With HSE, we obtain for UPt2Sn (P63/mmc) (+1.6% biaxial strain in the (0001) plane) a net magnetic moment μ of 0.53 μB per atom.
With HSE, we obtain for rhombohedral Pt3Mn4 (R3) (at 10 GPa) (remark: not the ground state) a net magnetic moment μ of 2.51 μB per atom.
With HSE, we obtain for cubic CrAu3 (Pm-3m) (spins up-up-down) a net magnetic moment μ of 0.38 μB per atom.
With r²SCAN, we obtain for hexagonal W2Fe3As (P63/mmc) a net magnetic moment μ of 1.30 μB per atom.
With LDA+U, we obtain for trigonal Sn2NiF6 (P-3) (spins ferromagnetic) a net magnetic moment μ of 0.22 μB per atom.
Calculations on Ni7Sn (P-6m2) with DFT-LDA yield a net magnetic moment μ of 0.24 μB per atom.
Calculations on tetragonal Fe2TeSe6 (P42/mnm) with HSEsol yield a net magnetic moment μ of 0.64 μB per atom.
With r²SCAN, we obtain for tetragonal LaTa2Fe3 (P4/mmm) (spins alternating (100) planes) a net magnetic moment μ of 0.00 μB per atom.
With DFT-LDA, we obtain for trigonal CoMn (P3m1) (-1.2% biaxial strain in the (10-10) plane) a net magnetic moment μ of 0.32 μB per atom.
Calculations on hexagonal Pd3Co (P63/mmc) (+0.75% biaxial strain in the (0001) plane) with r²SCAN yield a net magnetic moment μ of 0.79 μB per atom. Experiment gives unstrained Pd3Co (alloy, Fm-3m) a saturation moment per atom of 0.85 μB (magnetic induction).
With r²SCAN, we obtain for tetragonal Mo2V2FeCoGa2 (P-4m2) a net magnetic moment μ of 0.82 μB per atom.
With SCAN+rVV10, we obtain for triclinic C8H12Cl4N4O2V2 (P-1) a net magnetic moment μ of 0.06 μB per atom.
With AM05, we obtain for orthorhombic CaMn2O5 (Pmmn) (+3% uniaxial strain along [001], other dimensions held) a net magnetic moment μ of 0.00 μB per atom.
Calculations on orthorhombic CsKMoOF5 (Imm2) (-2% biaxial strain in the (010) plane) with HSE yield a net magnetic moment μ of 0.11 μB per atom.
With r²SCAN, we obtain for orthorhombic MoCuO4 (Cmmm) a net magnetic moment μ of 0.16 μB per atom.
Calculations on rhombohedral VPt2S6 (R-3) (spins alternating (10-10) planes) with DFT-LDA yield a net magnetic moment μ of 0.00 μB per atom.